Calculated properties

With v2-sregTM, we obtain for LaAuAsH [P3m1] a calculated smallest direct gap of 0.454 eV.

Calculations on a (11-20)-oriented trigonal Cu<sub>2</sub>BaSe<sub>2</sub> surface [P-3m1, no. 164] (4.2 Å film) with hybrid DFT (HSE06) yield a calculated smallest direct gap of 2.031 eV. In the lab, bulk Cu2BaSe2 (Pnma) shows a band gap of 1.63 eV (diffuse reflectance).

With MS-B86bl, we obtain for a 2D sheet of monoclinic Sn<sub>3</sub>TiS<sub>2</sub>Se<sub>6</sub> [Cm, no. 8] (1 layer) a calculated smallest direct gap of 0.899 eV.

With DFT-PBEsol, we obtain for a (100)-oriented tetragonal AlIn<sub>2</sub>AsSb<sub>2</sub> surface [I-4m2, no. 119] (8.8 Å film) a calculated smallest direct gap of 0.788 eV.

With hybrid DFT (HSE06), we obtain for a (11-20)-oriented rhombohedral YLi<sub>2</sub>O<sub>6</sub>I surface [R-3, no. 148] (5.1 Å film) a calculated smallest direct gap of 3.249 eV.

With hybrid DFT (HSE06), we obtain for a (110)-oriented cubic RhRb<sub>3</sub>H<sub>6</sub> surface [Fm-3m, no. 225] (9.1 Å film) a calculated smallest direct gap of 3.074 eV.

With EV93, we obtain for a (010)-oriented orthorhombic Sc<sub>2</sub>S<sub>2</sub>Te surface [Immm, no. 71] (7.6 Å film) a calculated smallest direct gap of 1.488 eV.

Calculations on a sheet of Pt2SSe3 [Cm] (1 layer) with HSE06+D3(BJ) yield a calculated smallest direct gap of 2.045 eV.

With hybrid DFT (HSE06), we obtain for a (100)-oriented orthorhombic YBO<sub>2</sub>Se surface [Cmc2<sub>1</sub>, no. 36] (5.6 Å film) a calculated smallest direct gap of 3.921 eV.

With hybrid DFT (HSE06), we obtain for a (010)-oriented monoclinic SbGaS<sub>2</sub>Te surface [Cc, no. 9] (18.6 Å film) a calculated smallest direct gap of 1.669 eV.

Calculations on a (110)-oriented slab of TlFrCl<sub>3</sub> (about 8 Å thick) with HSEsol yield a calculated smallest direct gap of 3.076 eV.

Calculations on the (11-20) surface of SrTiO3 [R-3] (10.7 Å film) with hybrid DFT (HSE06) yield a calculated smallest direct gap of 5.242 eV. In the lab, bulk SrTiO3 (cubic perovskite) shows a smallest direct gap of 3.75 eV (298 K, Gamma-Gamma).